Computed values

[GGA-PBEsol] Pb8Se3Te4S (Pm): 50th-percentile optical transition energy = 2.100 eV, formation energy referenced to the P2/m phases of Pb8Se3Te5 and Pb8Se3S5 = 15.95 meV per atom
[SevenNet-l3i5 (machine-learned potential)] Hf3Cu4Si2 (P-62m), Ag dopant on a Cu site (12-fold site), 1/12 substitution: substitution energy = 0.46 eV
[MACE-MPA-0 (machine-learned potential)] Ta3Mo5 (I4mm), neutral Mo vacancy (site 4 of 4), 32-atom cell, Mo-rich: formation energy = 3.53 eV
[r2SCAN+rVV10] Cr2PdTe6 (P-31m), two-dimensional crystal, number of layers: 1: cleavage energy E_cl = 0.42 J/m²
[rVV10] (110) CaC4O4 surface (I41/amd), 4.9 Å thick film: theoretical E_g = 3.62 eV
[HSE06+SOC] NpIn3 (Pm-3m): largest atomic spin magnetic moment = 3.465 μB, highest atom-resolved orbital moment m_L in absolute value = 5.448 μB; vs lab value: ordered moment 1.5 μB (for Np, 4 K, Mössbauer spectroscopy)
[rev-vdW-DF2] Sc2TiN3 (I4/mmm), B substituting for N (next to 5 Sc and 1 Ti), 1 in 15 (remark: doubtful: it includes the strain energy of another functional's geometry): substitution energy = 4.67 eV
[GAM] Y2PTe (R-3m): theoretical E_g = 0.00 eV